At the DFT-r2SCAN level, GeSb₂Se₄ (space group I4̄m2) shows a lattice constant a of 5.698 Å, a lattice constant c of 11.26 Å, a crystallographic density D_x of 5.742 g/cc and a mean distance to the closest neighbouring atom of 2.818 Å.
At the DFT-r2SCAN level, Ni₂MgTe₃ (space group P6₃22) (-0.8% biaxial strain in the (0001) plane) shows a lattice constant a of 7.045 Å, a lattice constant c of 5.804 Å, a crystallographic density D_x of 6.983 g/cc, a mean distance to the closest neighbouring atom of 2.720 Å, a shortest Te–neighbor distance in the first coordination shell of 2.679 Å and a maximum distance from Te to its first-shell neighbors of 2.803 Å.
According to DFT-HSE06, Al₅P₂AsSb₂ (space group Imm2) has a lattice constant a of 7.078 Å, a b-axis length of 20.47 Å, a lattice constant c of 4.086 Å, a crystallographic density D_x of 3.541 g/cc and a mean distance to the closest neighbouring atom of 2.448 Å.
According to r2SCAN+D3(BJ), C₉H₃BCl₄F₂N₂ (space group P1̄) (at 1.5 GPa) has a lattice constant a of 7.575 Å, a b-axis length of 7.481 Å, a lattice constant c of 10.95 Å, a crystallographic density D_x of 2.119 g/cc, a mean distance to the closest neighbouring atom of 1.348 Å and a shortest N–neighbor distance in the first coordination shell of 1.337 Å. Experimentally, C9H3BCl4F2N2 (P-1) has a = 7.629, b = 8.181, c = 11.203 Å (single crystal, 90 K, single-crystal X-ray diffraction, on the paper's own axes).